crystal & symmetry & case & functional & remark & mean atomic volume [Å3/atom] & measured \\
\hline
tetragonal LaPt$_2$Cd$_2$ & I4/mmm & - & PBEsol & - & 21.3 & - \\
monoclinic BiSbTe$_2$Cl$_2$ & Pm & - & optB88-vdW & - & 33.0 & - \\
hexagonal NbS & P$\bar{6}$m2 & -1% biaxial strain in the (10-10) plane & MS-B86bl & - & 15.3 & unstrained NbS (P-6m2): volume = 15.55 Å³/atom (diffraction) \\
tetragonal GeS$_2$ & I$\bar{4}$2d & +2.4% biaxial strain in the (110) plane & r2SCAN & - & 24.8 & unstrained GeS2 (I-42d): volume = 22.88 Å³/atom (diffraction) \\
trigonal Pb$_6$S$_5$Se & P$\bar{3}$m1 & - & r2SCAN+SOC & - & 26.9 & - \\
rhombohedral In$_3$Al$_2$As$_3$Bi$_2$ & R3m & - & PBEsol & - & 29.6 & - \\
rhombohedral ordered Cd$_{0.4}$Hg$_{0.6}$Te & R3m & - & MACE-MPA-0 (machine-learned potential) & - & 36.9 & - \\
Ti2VCu & P42/mmc & - & r2SCAN+D3(BJ) & - & 14.0 & - \\
trigonal Sr$_3$SSe$_2$ & P$\bar{3}$m1 & at 1 GPa & r2SCAN+D3(BJ) & - & 28.7 & - \\
tetragonal Li$_4$Rh$_4$PbSi$_3$ & I4mm & - & r2SCAN & - & 17.1 & - \\
Mn$_3$PtN antiperovskite & - & - & rVV10 & not the ground state & 12.5 & volume = 12.53 Å³/atom (diffraction) \\
monoclinic Cu$_3$Au$_2$Sn & C2/m & -3% biaxial strain in the (010) plane & r2SCAN-L & - & 16.0 & - \\
Sn4Ge & I4/m & - & WC & - & 25.4 & - \\
BAlAs2 & Pmm2 & - & PBEsol & - & 17.8 & - \\
RbNaLiH3 & Imm2, #44 & - & MACE-MPA-0 (machine-learned potential) & - & 15.8 & - \\
cubic ScCo$_4$Zn & F$\bar{4}$3m & +3% uniaxial strain along [111] & PET-OMat-S (machine-learned potential) & - & 13.1 & - \\
tetragonal ordered ZrTiGe$_{0.5}$Si$_{0.5}$ & P4mm & -1% biaxial strain in the (001) plane & PET-OMat-S (machine-learned potential) & - & 17.7 & - \\
rhombohedral Ge$_2$Si$_2$C & R3m & - & r2SCAN & - & 16.9 & - \\
rhombohedral B$_2$NP & R3m & -0.75% biaxial strain in the (0001) plane & HSE06 & - & 8.5 & - \\
cubic Ni$_7$Ge & Fm$\bar{3}$m & +3.6% biaxial strain in the (001) plane & r2SCAN & - & 11.1 & - \\
tetragonal ordered HgS$_{0.5}$Te$_{0.5}$ & P$\bar{4}$m2 & +3% biaxial strain in the (001) plane & r2SCAN+rVV10 & - & 30.5 & - \\
tetragonal Pd$_{10}$CoNi & I4/mmm & - & PBEsol & - & 14.0 & - \\
Sc2Se2Te & Immm & - & PBEsol & - & 25.8 & - \\
monoclinic Ca$_2$MgAsClI$_2$ & Pm & - & HSE06 & - & 37.5 & - \\